First-principles data

CsYTe3O8 in R-3, No. 148 was studied in r2SCANh, where its calculated band gap equals 4.60 eV.

Within r2SCAN+rVV10, Zn3In2S6 in P3m1, No. 156 is found to have a calculated band gap of 0.32 eV. When it is measured, the band gap is 2.8 eV (optical absorption).

Within G0W0 from HSE06, KBiSe2 in R-3m, No. 166 (based on the r²SCAN-rVV10 crystal structure) is found to have a calculated band gap of 2.09 eV. In experiments on it, the optical gap is 1.09 eV (at room temperature, by diffuse reflectance, on a powder).

2H-MoSe2 was studied in revPBE+D3, where its calculated band gap equals 0.60 eV. In the lab, it shows a band gap of 1.1 eV (indirect).

Within B3LYP, SrCrO4 in P21/c (on the r2SCAN structure) is found to have a calculated band gap of 4.59 eV. Measurements on it find a band gap of 2.44 eV.

Within revPBE, Zn2MoO4(SeO3) in P21 (remark: it relaxed far from the starting structure) is found to have a calculated band gap of 3.82 eV.

layered LiCoO2 in R-3m, No. 166 (geometry optimized at the r²SCAN+U level) was studied in r2SCAN0, where its calculated band gap equals 5.66 eV.

Within HSE06+D3, RbSc(SeO3)2 in P63mc, No. 186 is found to have a calculated band gap of 5.94 eV. Experiment gives it an optical gap of 4.9 eV (298 K, UV-vis diffuse reflectance).

alpha-FeP4 in P21/c (on the r2SCAN structure) was studied in HSE06 with spin-orbit coupling, where its calculated band gap equals 2.04 eV. In the lab, it shows a band gap of 0.32 eV (monoclinic, 300 K, thermal gap, twice the resistivity activation energy, resistivity vs temperature).

CsNbB2O6 in Pmn21 was studied in optB86b-vdW, where its calculated band gap equals 3.23 eV.

Within vdW-DF2, alpha-Mg3Bi2 is found to have a calculated band gap of 0.00 eV. Experimentally, Mg3Bi2 (amorphous) has an optical gap of 0.15 eV (film, possibly lowered by composition fluctuations, optical measurements).

Within HSE06, NaCl-type SrS (based on the r²SCAN-rVV10 crystal structure) is found to have a calculated band gap of 3.44 eV. Measurements on it find a band gap of 4.1 eV (298 K).